Compound & Symmetry & System & observed & Functional & Remark & Result \\
\hline
B2 MoW & - & - & - & PBEsol & doubtful & average v_F 5.729 10⁵ m/s \\
cubic SbTi3 & - & -0.8% uniaxial deformation along [001] & unstrained SbTi3 (Pm-3n): volume 17.76 Å³/atom (diffraction) & PBE & - & atomic volume 17.7 Å^3/atom \\
Ag2CuNi3 & P3m1 & - & - & PBE & - & heat of formation 0.20 eV atom⁻¹ \\
BGa2InN4 & Cm & - & - & MACE-MPA-0 (machine-learned potential) & - & atomic volume 11.0 Å^3/atom \\
In2SSe & P-6m2 & - & - & HSE06@PBE & - & theoretical smallest valence-to-conduction band gap at the same k-point 1.092 eV \\
Al2NiRu & P4/mmm & +1% (110) biaxial strain & - & PET-MAD-S 1.6 (machine-learned potential) & - & atomic volume 12.8 Å^3/atom \\
I2Li4Se2Sr & P4/mmm & -1% uniaxial deformation along [110] & - & PBEsol & - & theoretical energy gap 1.99 eV \\
Si2VW & Pmmm & - & - & PBEsol & - & heat of formation -0.15 eV atom⁻¹ \\
Ag & Fm-3m & +1.5% uniaxial strain along [110] & - & SCC-DFTB (tight binding) & - & N(E) within ~0.2 eV of E_F 0.337 states/eV per atom; average v_F 11.65 10⁵ m/s; energy relative to the unstrained structure -1.076 meV/atom; uniaxial stress (tension positive) -0.135 GPa \\
Rb2PdCl4 & P4/mmm & +0.8% biaxial strain in the (001) plane & - & PBE & - & lattice strain perpendicular to the (001) planes -0.538 % \\
epsilon-Ag3Sn & Pmmn & - & - & MS2 & - & N(E) within ~0.2 eV of E_F 0.252 states/eV per atom \\
WTiO4 & Cmmm & - & - & PBEsol & - & atomic volume 10.8 Å^3/atom \\
Ba2O9SrTi3 & Amm2 & ε_biax = -1.5% in the (001) plane, all other strains zero & - & PBE & - & theoretical smallest valence-to-conduction band gap at the same k-point 2.124 eV \\
O2Ti & - & 2D slab & - & PBEsol & - & conduction band minimum below the vacuum level 5.62 eV \\
C2HfSiV2 & P3m1 & - & - & MACE-MPA-0 (machine-learned potential) & - & Voigt–Reuss–Hill shear modulus 78.90 GPa; VRH-averaged elastic modulus E 206.2 GPa; C11 287.1 GPa; C12 113.6 GPa; C13 128.6 GPa; C33 282.4 GPa \\
CaIrO3-type Ga2O3 & - & - & Ga2O3 (C2/m): formation enthalpy -1083.5 kJ/mol (298 K) & PBE & - & heat of formation -1.54 eV atom⁻¹ \\
AlO3Y & R-3c & +1% uniaxial deformation along [0001] & unstrained AlO3Y (orthorhombic perovskite, Pnma): density 5.35 g/cm³ & PBEsol & - & a 5.248 Å; cell parameter along the c axis 12.72 Å; density 5.382 g/cm^3; mean nearest-neighbour (NN) spacing 1.958 Å; shortest Y nearest-neighbour distance 2.228 Å; longest Y bond length in the first coordination shell 2.228 Å \\
LaCr9Ge4 & I4/mcm & - & - & PBE & - & heat of formation -0.06 eV atom⁻¹ \\
GeO8Si2Sn & Imm2 & ε_biax = +2% in the (010) plane, all other strains zero & - & r2SCAN & - & theoretical smallest valence-to-conduction band gap at the same k-point 2.764 eV \\
GaIr3 & Pm-3m & - & - & rev-vdW-DF2 & - & C44 133.7 GPa; Poisson's ratio from the Hill-averaged bulk and shear moduli 0.361; longitudinal acoustic velocity (polycrystalline average) 4.636 km/s; v_t (polycrystal) 2.162 km/s; θ_D from the mean sound velocity 297.7 K \\
Cd4SeTe3 & P3m1 & -2% (0001) biaxial strain & - & bond-order (force field) & - & energy relative to the unstrained structure 5.964 meV/atom; average of the two in-plane principal stresses (tension taken as positive) -1.451 GPa \\
Mo2N5W3 & Cm & - & - & r2SCAN & - & atomic volume 10.2 Å^3/atom \\
tetragonal HfO2 & - & - & HfO2 (phase not stated): band gap 6.0 eV & r2SCAN & - & theoretical energy gap 5.22 eV \\
WMo3 & R-3m & -1.2% uniaxial strain along [1-100] & - & EAM (force field) & - & energy relative to the unstrained structure 2.450 meV/atom; uniaxial stress (tension positive) -4.179 GPa \\
Cu3KO2 & R-3m & at the lattice parameters of AgCu3O2 & - & PBEsol & - & mean nearest-neighbour (NN) spacing 1.864 Å \\
In4SSeTe2 & I-4m2 & +1.5% (001) biaxial strain & - & PET-MAD-S 1.6 (machine-learned potential) & - & atomic volume 27.6 Å^3/atom \\
GeSi3 & P3m1 & under an applied pressure of 4 GPa & - & HSE06 & - & theoretical energy gap 0.85 eV \\
Bi2O3 & R-3c & at the lattice parameters of Cr2O3 & - & PBEsol & - & mean nearest-neighbour (NN) spacing 1.848 Å; mean bond length between the Bi site and its 6 nearest neighbours 2.060 Å \\
wurtzite-stannite Cu2S4SnZn & - & - & - & SCAN & - & theoretical energy gap 0.32 eV \\
InTe & - & 2D slab, +2% equibiaxial in-plane strain & - & PBE & - & theoretical energy gap 1.03 eV \\
H2O3Si2 & R-3 & - & - & PBE0@PBE & - & theoretical energy gap 8.91 eV \\
AlGa7Zn4 & Amm2 & - & - & WC & - & atomic volume 17.9 Å^3/atom \\